1. AlCdInO4 (space group R3m, No. 160): MACE-MPA-0 (machine-learned potential) volume 12.7 Å^3/atom
2. Ag2Ga2STe3 (space group C2, No. 5), at 1.5 GPa: DFT (LDA) volume 25.9 Å^3/atom
3. PdAuZn10 (space group C2/m, No. 12): DFT (r2SCAN) volume 14.2 Å^3/atom
4. GeSn2Si (space group Cm, No. 8): HISS volume 28.9 Å^3/atom
5. PoGa2S4 (space group I4/m): optB88-vdW volume 24.1 Å^3/atom
6. Pd3FeCu2 (space group P4/mmm, No. 123): DFT (LDA) volume 12.8 Å^3/atom
7. BeCdPo2 (space group Pmn21, No. 31): DFT (r2SCAN) volume 31.2 Å^3/atom
8. L10 NiFe (space group P4/mmm): DFT (r2SCAN) volume 11.2 Å^3/atom [experiment: volume = 11.49 Å³/atom (diffraction)]
9. ScAu5Si (space group P4/mmm): MACE-MPA-0 (machine-learned potential) volume 18.3 Å^3/atom
10. KNa2BiBr6 (space group R3), +0.8% biaxial strain in the (0001) plane: HISS volume 34.5 Å^3/atom
11. Ca2SnGeS4 (space group P2/m): DFT (PBEsol) volume 22.3 Å^3/atom
12. Hf3N4 (space group C2/m, No. 12), -1.5% biaxial strain in the (001) plane: DFT (PBEsol) volume 12.7 Å^3/atom [experiment: unstrained Hf3N4 (I-43d): volume = 10.75 Å³/atom (diffraction)]
13. V3Ag2 (space group I4/mmm, No. 139): PET-OMat-S (machine-learned potential) volume 15.3 Å^3/atom
14. CaBe5P4 (space group P-3m1): DFT (LDA) volume 13.4 Å^3/atom
15. BaPd2Si (space group R-3m, No. 166): SevenNet-l3i5 (machine-learned potential) volume 23.6 Å^3/atom
16. Zr3PtS4Se2Te2 (space group P1, No. 1): rev-vdW-DF2 volume 24.6 Å^3/atom
17. Bi4SSe3Te2 (space group R3m, No. 160): MACE-MPA-0+D3(BJ) (machine-learned potential) volume 29.7 Å^3/atom
18. Ag3AlGa2O6 (space group C2/m, No. 12), +2% uniaxial strain along [001]: DFT (r2SCAN) volume 11.7 Å^3/atom
19. BaLuCuSe3 (space group Cmcm, No. 63): DFT (r2SCAN) volume 25.2 Å^3/atom
20. D022 NbAl3: SCAN+rVV10 volume 15.6 Å^3/atom
21. K2AuBr2Cl2 (space group Cmmm), -0.5% biaxial strain in the (001) plane: DFT (PBEsol) volume 30.6 Å^3/atom
22. Ni3AgN (space group Pm-3m, No. 221), +1.5% biaxial strain in the (001) plane: DFT (LDA) volume 10.6 Å^3/atom
23. zincblende BeO: Tersoff (force field) volume 7.4 Å^3/atom [experiment: BeO (P63mc): volume = 6.90 Å³/atom (diffraction)]
24. Mg8SeSTe6 (space group Pm, No. 6), +2% uniaxial strain along [010]: PET-MAD-S 1.6+D3(BJ) (machine-learned potential) volume 30.8 Å^3/atom